Calculated properties

r2SCAN+U run on Co2(PO4)(OH) (Cc) finished: average volume per atom = 10.5 Å³ per atom
r2SCAN+U run on orthorhombic iron tantalum vanadium oxide FeTaV₂O₈ (Immm) finished: average volume per atom = 10.5 Å³ per atom
r2SCAN run on hexagonal yttrium nickel arsenide YNiAs (P6̄2m) finished: average volume per atom = 17.6 Å³ per atom
PBE run on scheelite-type LuVO4 (I41/a) finished: average volume per atom = 11.7 Å³ per atom; vs experimental value: LuVO4 (I41/amd): volume 12.80 Å³/atom (298 K, diffraction)
PBE run on V2MoB6 (C2/m) finished: average volume per atom = 8.2 Å³ per atom
r2SCAN run on Zr9Be8Si4Te3 (P-62m) finished: average volume per atom = 16.7 Å³ per atom
r2SCAN+U run on trigonal potassium vanadium oxide K₃V₃O₈ (P3̄m1) finished: average volume per atom = 14.5 Å³ per atom
r2SCAN run on GdFe3B2 (P6/mmm) finished: average volume per atom = 11.6 Å³ per atom
r2SCAN run on YCoNi4 (P-6m2) finished: average volume per atom = 13.4 Å³ per atom
r2SCANh run on tetragonal zinc beryllium selenide ZnBeSe₂ (I4̄2d) finished: average volume per atom = 19.8 Å³ per atom
PBE run on hexagonal lanthanum platinum boride LaPt₂B (P6₂22) finished: average volume per atom = 17.9 Å³ per atom; vs experimental value: volume 17.38 Å³/atom (diffraction)
r2SCAN run on tetragonal intermetallic Pt₄Cu₅Al (P4/m) finished: average volume per atom = 13.2 Å³ per atom